With hybrid DFT (HSE06), we obtain for RuPSe in P2$_1$/c a calculated bandgap energy of 0.82 eV.
Calculations on Zn$_2$Al in Cmmm (in the Ag$_2$Al lattice) with DFT (r2SCAN) yield a calculated bandgap energy of 0.00 eV.
With PBEsol+DMFT, we obtain for orthorhombic copper germanate (uniaxial strain ∥ [010]: -1.5%) (remark: not the ground state) a calculated bandgap energy of 3.42 eV. When unstrained CuGeO3 (orthorhombic chain germanate, Pmma) is measured, the band gap is 3.5 eV (optical absorption).
Calculations on Sc$_2$YGaN$_4$ in R3m with hybrid DFT (HSE06) yield a calculated bandgap energy of 1.50 eV.
With HSE12s, we obtain for Hf2NbSb in P4/mmm a calculated bandgap energy of 0.00 eV.
With vdW-DF2, we obtain for Ti$_3$Fe$_2$Ga$_3$ in P-62m a calculated bandgap energy of 0.00 eV.
With DFT (PBEsol), we obtain for dizirconium silicide in I4/mcm (ε$_{biax}$ = +0.8% in the (001) plane) a calculated bandgap energy of 0.00 eV. As measured, unstrained Zr2Si (tetragonal, I4/mcm) has a band gap of 0 eV (metallic, no gap).
With r²SCAN0, we obtain for Cu$_2$CdGeTe$_4$ in I-42m (under an applied pressure of 0.5 GPa) (remark: doubtful) a calculated bandgap energy of 1.46 eV.
With vdW-DF2, we obtain for RbKPdCl$_4$ in Pmmm a calculated bandgap energy of 1.11 eV.
With MVS, we obtain for Ca$_2$PtAu in Amm2 a calculated bandgap energy of 0.00 eV.
Calculations on HfZrPtSe$_6$ in P3m1 ([11-20], [1-100] shear strain component = +3.38%) with HSE06+D3(BJ) (remark: doubtful: the gap is so narrow that the bands may be crossed or inverted) yield a calculated bandgap energy of 0.08 eV.
Calculations on MgAuZn$_2$Se$_4$ in I-42m (ε$_{biax}$ = +2.4% in the (001) plane) with DFT (r2SCAN) yield a calculated bandgap energy of 0.00 eV.
With hybrid DFT (HSE06), we obtain for ZnCN2 in R-3m a calculated bandgap energy of 3.37 eV. Experiment gives ZnCN2 (I-42d) a band gap of 4.32 eV (indirect gap).
With HISS, we obtain for MgSnSSe in C2/m a calculated bandgap energy of 1.83 eV.
With hybrid DFT (HSE06), we obtain for CaAg$_2$ in Imma (ε$_{biax}$ = -3% in the (010) plane) a calculated bandgap energy of 0.00 eV.
Calculations on Zn$_6$GeO$_8$ in Fm-3m with DD-RSH-CAM yield a calculated bandgap energy of 4.80 eV.